Debye temperature, by material and method

SrPtSi3 (I4mm)
- calculated, PBEsol: 364.8 K
- calculated, PET-OMAD-S (machine-learned potential): 339.2 K
- calculated, PET-OMat-S (machine-learned potential): 343.2 K
- calculated, HSE06: 389 K
- calculated, r2SCAN: 370.2 K
- measured: 343 K (polycrystal, calorimetric, low-temperature heat capacity)

Tl5Te3 (I4/mcm)
- calculated, r²SCAN+rVV10: 132 K
- measured: 96 K (calorimetric, specific heat between 1.8 and 4.2 K)

Ti3Al (P63/mmc)
- calculated, PBEsol: 486.2 K
- calculated, r2SCAN: 500.1 K
- measured: 495 K (polycrystal, calorimetric, specific heat)

type-I clathrate Ba4Si23
- calculated, r2SCAN: 422 K
- measured: 370 K (clathrate type-I, calorimetric, heat capacity)

chalcopyrite ZnGeAs2
- calculated, PBE: 310.3 K
- calculated, HSE06: 335 K
- calculated, PBEsol: 321.2 K
- calculated, LDA: 328 K
- calculated, PBE0: 337 K
- measured: 263 K (from elastic constants)

4H-SiC (P63mc)
- calculated, r2SCAN: 1194 K
- calculated, LDA: 1164 K
- calculated, HSE06: 1190 K
- calculated, PBE: 1145 K
- calculated, PBEsol: 1144 K
- measured: 1297 K (4H)
- measured: 1300 K (4H, 300 K)

Ca3Ir4Ge4 (I-43m)
- calculated, r2SCAN: 277 K
- measured: 235 K (polycrystal, calorimetric, relaxation calorimetry)

B2 TiCo (Pm-3m)
- calculated, PBE: 446.5 K
- calculated, SevenNet-0 (machine-learned potential): 312.5 K
- calculated, r2SCAN: 508.1 K
- calculated, PBEsol: 394.4 K
- calculated, r²SCAN+rVV10: 516.5 K
- measured: 400 K (from elastic constants, quoted from Siethoff)